Computed values

[DFT-LDA] ordered K1.5Rb0.5S (P-4m2), at 0.5 gigapascals: volume = 31.6 Å³/atom
[DFT (PBEsol)] LaMn2SbAs (Cmcm): volume = 19.3 Å³/atom
[DFT (PBEsol)] Na2Cu2SSe (Amm2): volume = 22.6 Å³/atom
[vdW-DF2] ordered InP0.5As0.25Sb0.25 (P3m1): volume = 32.3 Å³/atom
[PBEsol+D3(BJ)] ordered Mg0.5Cd0.5O (R3m): volume = 13.7 Å³/atom
[HSE06 hybrid DFT] CsAuF5 (C2/m): volume = 19.7 Å³/atom
[r2SCAN meta-GGA] TaRuRhAl (I-4m2): volume = 14.7 Å³/atom
[HSE06+D3(BJ)] 3R-MoS2 (R3m), at 4 GPa: volume = 15.7 Å³/atom [observed: MoS2 (R3m) at ambient pressure: volume 17.68 Å³/atom (diffraction)]
[DFT (PBEsol)] NaNCO (R-3): volume = 18.1 Å³/atom
[r2SCAN meta-GGA] BaMgAl3 (I-4m2), +1% axial strain in the [100] direction: volume = 25.4 Å³/atom
[DFT (PBEsol)] Fe2Pd4CuPt (Cmmm), at 12 gigapascals: volume = 13.0 Å³/atom
[HSE06 hybrid DFT] SbNO (Cc), biaxial ε_∥ = +0.5%, (001) plane: volume = 20.9 Å³/atom
[rVV10] Ni2CrS4 (I-42m): volume = 18.8 Å³/atom
[DFT (PBEsol)] Ba2Ir2Zn (R-3m): volume = 32.7 Å³/atom
[MACE-MPA-0 (machine-learned potential)] SnSiGe3O9 (C2): volume = 12.8 Å³/atom
[DFT (PBEsol)] ordered Sn0.5Si0.5PbO4 (Immm): volume = 12.0 Å³/atom